| Formula | Symmetry | Case | Functional | Remark | Result | expt. |
|---|---|---|---|---|---|---|
| tungsten disulfide (WS2) | P6_3/mmc, No. 194 | +1.5% uniaxial strain along [1-100], other dimensions held | GFN1-xTB (tight binding) | - | effective mass of electrons 0.57 m_e | - |
| Si2GeO6 | C222 | - | DFT (PBEsol) | doubtful | reciprocal of the direction-averaged inverse hole effective mass 3.016 m_e | - |
| In2GaNAs2 | Imm2, No. 44 | - | PET-MAD-S 1.6 (machine-learned potential) | - | E_form -0.1 eV atom⁻¹ | - |
| HfPtS2Se2 | P3m1, No. 156 | +2% uniaxial strain along [1-100] | PBE0@PBE | - | theoretical minimum vertical band gap 2.695 eV | - |
| molybdenum disulphide (MoS2) | - | nanosheet, -1.2% biaxial strain in its plane | DFT (PBEsol) | - | valence band maximum below the vacuum level 5.9 eV | - |
| In5As4Sb | Cm, No. 8 | - | DFT (PBEsol) | - | atomic volume 29 Å^3/atom | - |
| ScTaFe4 | P63mc | - | PET-OMat-S (machine-learned potential) | without LO-TO splitting | maximum zone-center phonon frequency (no LO-TO splitting) 336 1/cm | - |
| HfZr3Mo2N6 | P-3m1, No. 164 | -1% biaxial strain in the (11-20) plane | DFT (PBEsol) | - | mean density of states in a window of roughly ±0.4 eV centred on EF 0.418 states/eV per atom; energy relative to the unstrained structure 4.445 meV per atom; average in-plane stress (tensile positive) -6.083 GPa | - |
| strontium nitride chloride (Sr2NCl) | R-3m, No. 166 | - | DFT (PBE) | without LO-TO splitting | maximum zone-center phonon frequency (no LO-TO splitting) 375 1/cm | - |
| Ag2TaNbO6 | R3 | -1.5% biaxial strain in the (0001) plane | PET-MAD-S 1.6 (machine-learned potential) | - | atomic volume 12 Å^3/atom | - |
| VSn2S2Se4 | C2/m, No. 12 | - | DFT (r2SCAN) | - | mean density of states in a window of roughly ±0.2 eV centred on EF 0.444 states/eV per atom; degree of spin polarisation around EF 64.87 %; largest atomic spin magnetic moment 1.392 μB | - |
| half-Heusler TiPtGe | F-43m | - | PBE0 | - | theoretical minimum vertical band gap 3.220 eV | - |
| manganese telluride (MnTe) | Fm-3m, No. 225 | - | DFT (PBE) | - | net magnetic moment μ 2.3 μB per atom | - |
| SnSb2Te4 | R-3m | - | rev-vdW-DF2 | - | unit-cell edge length a 4.365 Å; lattice constant c 41.55 Å; crystallographic density Dx 6.340 g/cm3; mean nearest-neighbour distance 3.083 Å; smallest first-neighbour distance of tellurium 3.029 Å; largest Te–ligand distance in the first coordination shell 3.202 Å | a = 4.304, c = 41.739 Å (trigonal layered R-3m, 300 K, hexagonal setting, powder X-ray diffraction), density 6.493 g/cm³ (trigonal, calculated from lattice parameters) |
| Sn3TeSe5 | P31m | - | DFT (PBEsol) | doubtful: the gap is so narrow that the bands may be inverted | effective mass of electrons 0.24 m_e | - |
| SnAl2 | Immm, No. 71 | at 1 GPa | DFT (PBE) | - | mean density of states in a window of roughly ±0.2 eV centred on EF 0.445 states/eV per atom; average Fermi velocity 14.05 10⁵ m/s | - |